DFT results

r²SCAN+rVV10 run on ordered Mg0.5Cd0.5GeAs2 (I-4) finished: volume per atom = 24.6 Å^3/atom
r²SCAN run on TeO2 (Pnma) finished: volume per atom = 14.7 Å^3/atom [experiment: TeO2 (P41212): volume 14.66 Å³/atom (diffraction)]